DFT results

HfN₄Ti₂Zr [Cmmm] by DFT (PBE) → D(E) averaged from about 0.2 eV below to about 0.2 eV above E_F 0.431 states/eV per atom
TaSSe [P-6m2] by r²SCAN+rVV10 → D(E) averaged from about 0.2 eV below to about 0.2 eV above E_F 0.750 states/eV per atom
RhCo2 [P-3m1], +2% biaxial strain in the (0001) plane by DFT (r2SCAN) → D(E) averaged from about 0.2 eV below to about 0.2 eV above E_F 1.053 states/eV per atom, spin polarization near E_F -31.34 %, largest local magnetic moment (spin contribution) 2.055 Bohr magnetons
beta-tin Si [I4₁/amd], +3% uniaxial strain along [110] by DFT (PBEsol) → D(E) averaged from about 0.2 eV below to about 0.2 eV above E_F 0.362 states/eV per atom, ⟨v_F⟩ 12.81 10⁵ m/s, σ_uniaxial (tensile > 0) 4.230 GPa
Ge₂Si [Fm3̄m] by DFT (LDA) → D(E) averaged from about 0.2 eV below to about 0.2 eV above E_F 0.485 states/eV per atom, ⟨v_F⟩ 11.95 10⁵ m/s
AsFeMn [P6̄2m], -3% biaxial strain in the (10-10) plane by DFT (PBE) (remark: doubtful) → D(E) averaged from about 0.2 eV below to about 0.2 eV above E_F 0.427 states/eV per atom, spin polarization near E_F -39.42 %
Pd [Fm-3m], +1% biaxial strain in the (001) plane by revPBE+SOC → D(E) averaged from about 0.2 eV below to about 0.2 eV above E_F 2.048 states/eV per atom, ⟨v_F⟩ 2.898 10⁵ m/s
Ga₅S₂Te₃ [I4/mmm], at 1 GPa by PBE+D3(BJ) → D(E) averaged from about 0.2 eV below to about 0.2 eV above E_F 0.344 states/eV per atom
GeSiTi [F222], -3% uniaxial strain along [100] by DFT (PBEsol) → D(E) averaged from about 0.2 eV below to about 0.2 eV above E_F 0.379 states/eV per atom, E(ε) − E(0) 11.83 meV per atom, σ_uniaxial (tensile > 0) -8.445 GPa
GaSb [P4/mmm] by SCAN → D(E) averaged from about 0.2 eV below to about 0.2 eV above E_F 0.427 states/eV per atom, ⟨v_F⟩ 11.74 10⁵ m/s
InLi₂Ni [F4̄3m], -2.4% biaxial strain in the (111) plane by DFT (PBE) → D(E) averaged from about 0.2 eV below to about 0.2 eV above E_F 0.443 states/eV per atom, ⟨v_F⟩ 7.045 10⁵ m/s
Fe₅Ni₂Pt₃ [P4/mmm] by AM05 → D(E) averaged from about 0.2 eV below to about 0.2 eV above E_F 0.744 states/eV per atom, spin polarization near E_F -49.61 %, largest local magnetic moment (spin contribution) 2.784 Bohr magnetons
antifluorite Ir₂P by PW91 → D(E) averaged from about 0.2 eV below to about 0.2 eV above E_F 0.293 states/eV per atom, ⟨v_F⟩ 10.12 10⁵ m/s
WMoNi2 [Pmm2], +1.6% biaxial strain in the (100) plane, other dimensions held by LAK → D(E) averaged from about 0.2 eV below to about 0.2 eV above E_F 0.775 states/eV per atom, E(ε) − E(0) 11.72 meV per atom, mean in-plane stress (negative in compression) 8.096 GPa
face-centered cubic Pt by RPBE → D(E) averaged from about 0.2 eV below to about 0.2 eV above E_F 1.939 states/eV per atom, ⟨v_F⟩ 3.911 10⁵ m/s
Ti2VTa2C5 [R-3m], +0.75% biaxial strain in the (0001) plane by DFT (r2SCAN) (remark: doubtful: the k-mesh, or the interpolation on it, may be too coarse) → D(E) averaged from about 0.2 eV below to about 0.2 eV above E_F 0.337 states/eV per atom
ZrZnP [P-62m], +1.2% uniaxial strain along [0001] by DFT (PBE) → D(E) averaged from about 0.2 eV below to about 0.2 eV above E_F 0.572 states/eV per atom, E(ε) − E(0) 0.745 meV per atom, σ_uniaxial (tensile > 0) 1.329 GPa
double perovskite Ba₂FeMoO₆ [Fm3̄m], +1.5% uniaxial strain along [111] by SCAN → D(E) averaged from about 0.2 eV below to about 0.2 eV above E_F 0.178 states/eV per atom, spin polarization near E_F -100 %, largest local magnetic moment (spin contribution) 3.859 Bohr magnetons [expt.: Ba2FeMoO6 (Fm-3m): ordered moment = 4.1 μB (for Fe, give or take 0.1, at 10 K, by neutron diffraction, on a powder)]
GeIn₂Te₄, 2D sheet, -1.5% biaxial strain in its plane by DFT (r2SCAN) → D(E) averaged from about 0.2 eV below to about 0.2 eV above E_F 0.179 states/eV per atom, E(ε) − E(0) 4.026 meV per atom, average in-plane stress σ_2D (+ tensile, − compressive) -1.966 N/m
AlCoRuSn [P4mm] by revPBE → D(E) averaged from about 0.2 eV below to about 0.2 eV above E_F 0.339 states/eV per atom, ⟨v_F⟩ 4.542 10⁵ m/s, spin polarization near E_F 12.29 %, largest local magnetic moment (spin contribution) 0.520 Bohr magnetons
FeMnOS [R3m] by WC → D(E) averaged from about 0.2 eV below to about 0.2 eV above E_F 0.865 states/eV per atom, ⟨v_F⟩ 2.664 10⁵ m/s, spin polarization near E_F -35.66 %, largest local magnetic moment (spin contribution) 3.588 Bohr magnetons
Mo₄W₃ [R3̄m] by optB88-vdW → D(E) averaged from about 0.2 eV below to about 0.2 eV above E_F 0.798 states/eV per atom
Ta₅W₃ [P2/m] by DFT (LDA) → D(E) averaged from about 0.2 eV below to about 0.2 eV above E_F 0.733 states/eV per atom
N₂Na₄ReS [P4/mmm] by DFT (LDA) → D(E) averaged from about 0.2 eV below to about 0.2 eV above E_F 0.190 states/eV per atom